First-principles data

monoclinic NaHS in P2_1/m by PBE => bulk modulus 20 GPa
trigonal Ba4Cu3ReO12 in P3m1 by r2SCAN => density 6.91 g/cm³, formation energy ΔEcp relative to the most competing phases 63 meV atom⁻¹, atomisation energy per atom 5.01 eV per atom
LiMgNbVO4 in Pnma by r2SCAN => density 5.22 g/cm³, atomisation energy per atom 5.78 eV per atom, Fermi-level density of states 0.17 per eV per atom
AlF3 in Fd-3m by PBE => ΔHf -3.5 eV per atom [expt.: AlF3 (R-3c): formation enthalpy = -1504 kJ/mol, or -3.897 eV/atom (298 K)]
NbFe6Ga6 in P6/mmm by r2SCAN => magnetization M 0.0 μ_B/atom
cubic Cu2MnSn in Fm-3m by r2SCAN => V/N 15 Å³/atom [expt.: volume = 14.72 Å³/atom (diffraction)]
rock-salt NaF in Fm-3m, metal: Na by r2SCAN => reduction potential vs. Na 0.00 V, first-step Na uptake capacity 0 mAh/g, anodic limit vs. Na 5.87 V, gravimetric capacity from sodium released in the initial oxidation step 426 mAh/g
tetragonal SrSmAl8 in P4/mmm by r2SCAN => ΔHf -0.3 eV per atom
tetragonal Cs3MgBr5 in I4/mcm by r2SCAN+rVV10 => magnetization M 0.0 μ_B/atom
tetragonal MnOF in P4_12_12 by HSE06 => ΔHf -2.3 eV per atom
triclinic NiFeO2F in P-1, start: HSE06 by DFT (HSE06) => HSE06 starting-point band gap for G0W0 3.00 eV
Zr4NiPd in I422 by r2SCAN => magnetization M 0.0 μ_B/atom
orthorhombic Tl2InBr3 in Cmcm by r2SCAN+rVV10 => V/N 32 Å³/atom
cubic Cr3Be in Pm-3n by PBE => ΔHf 0.0 eV per atom
tetragonal Mn2Ir2Al in I4/mmm by r2SCAN => formation energy ΔEcp relative to the most competing phases 28 meV atom⁻¹, Fermi-level density of states 0.24 per eV per atom
M-type LuTaO4 in C2/c, gap: G0W0 by G0W0 from r2SCAN => computed minimum direct G0W0 band gap without excitonic effects 6.49 eV
AuBe5-type HfNi5 by r2SCAN => magnetization M 0.2 μ_B/atom
tetragonal LiCo2AsP in P4/mmm by r2SCAN (remark: the magnetic order is undecided) => magnetization M 0.1 μ_B/atom
Co2BeSi in P21 by r2SCAN (remark: the magnetic order is undecided) => maximum atomic magnetic moment μ_max 0.80 μ_B, magnetic polarization J 0.29 T, modulus of the electron spin polarization P(EF) 13 %, energy change from FM to the most stable non-FM ordering 4 meV per magnetic atom
trigonal NaLu2AuO4 in P-3m1 by r2SCAN => computed Eg 2.9 eV
Ba2LuTaO6 in Fm-3m by HSE06 => computed Eg (direct) 5.05 eV
monoclinic Rb3Li2CrTe4 in P2_1/m by r2SCAN => maximum atomic magnetic moment μ_max 3.28 μ_B, magnetic polarization J 0.11 T, energy change from FM to the most stable non-FM ordering 0.0 meV per magnetic atom
Ni2SiO4 in Fd-3m by HSE06 => computed Eg 4.9 eV
tetragonal NdZrAs in P4/nmm by r2SCAN (remark: 4f moments left out) => magnetization M 0.2 μ_B/atom
orthorhombic GdNiB4 in Cmmm by r2SCAN => ΔHf -0.5 eV per atom
cubic Yb2AlTaO6 in Fm-3m by r2SCAN => V/N 11 Å³/atom
trigonal Be6C2N in P-3m1 by r2SCAN => density 2.50 g/cm³, formation energy ΔEcp relative to the most competing phases 353 meV atom⁻¹, atomisation energy per atom 4.94 eV per atom, Fermi-level density of states 0.09 per eV per atom
rhombohedral Lu2CS in R-3m by HSE06 => V/N 18 Å³/atom
tetragonal K2LiAlP2 in P-4m2 by HSEsol => computed Eg (direct) 1.81 eV, density 2.22 g/cm³, formation energy ΔEcp relative to the most competing phases 61 meV atom⁻¹
orthorhombic TiNI in Pca2_1 by r2SCAN+rVV10 => density 4.08 g/cm³, formation energy ΔEcp relative to the most competing phases 118 meV atom⁻¹, atomisation energy per atom 4.99 eV per atom
RbZn2(BO3)Cl2 in R32 by r2SCAN+rVV10 => bulk modulus 36 GPa
monoclinic Ca2P2Se6 in P2_1/c by r2SCAN => computed Eg 2.6 eV